crystal	space group	system	experiment	functional	remark	result
P	Pa-3	-	P (Cmce): volume = 19.03 Å³/atom (293 K, diffraction)	vdW-DF3-opt2	-	volume 31.4 Å³ per atom
Ta$_{4}$Al$_{23}$	P6$_{3}$/mmc	-	-	r2SCAN	without LO-TO splitting	highest zone-center phonon 436 cm⁻¹
WCo$_{2}$Al	Fm-3m	-	-	PBEsol	-	magnetic moment 0.45 μB per atom
C$_{3}$H$_{9}$ClSi	P2$_{1}$/m	-	-	HSE06+D3	doubtful	hole mass (harmonic mean over directions) 2.151 m_e
HfZrO2Se2	Pmm2	at 2.5 GPa	-	PBEsol	without LO-TO splitting	highest zone-center phonon 506 cm⁻¹
Hf$_{3}$CoNi$_{2}$Si$_{3}$	P3m1	-	-	r2SCAN	-	volume 16.1 Å³ per atom
C$_{12}$H$_{12}$Cl$_{4}$N$_{2}$Pd	P-1	-	-	HISS	-	electron effective mass 1.02 electron masses
C$_{6}$HBr$_{2}$N$_{3}$O$_{6}$	C2	P = 1.5 GPa	-	HSE06+D3	-	calculated smallest direct gap 3.516 eV
In2TaNbO8	P2	-	-	PBEsol	-	hole mass (harmonic mean over directions) 1.959 m_e
Fr$_{3}$HBr$_{2}$	P-3m1	with the lattice vectors of Fr$_{3}$HCl$_{2}$	-	HSE06	-	calculated smallest direct gap 3.995 eV; shear modulus (Hill average) 5.70 GPa; Young's modulus (Hill average) 15.05 GPa; elastic constant C11 19.58 GPa; elastic constant C12 8.77 GPa; elastic constant C13 12.35 GPa
Co$_{4}$Al$_{2}$Si$_{3}$Ge	Cm	-	-	LAK	-	density of states within about 0.2 eV of the Fermi level 0.301 states/eV per atom
LaY2In3Se6	C2/m	C2/m order with 56% unlike pairs	-	HSE06	-	density 5.262 g/cm³; mean distance to the nearest neighbour 2.958 Å; lattice constant a 15.70 Å; lattice constant b 12.64 Å; lattice constant c 7.311 Å; β of the conventional cell 99.07 °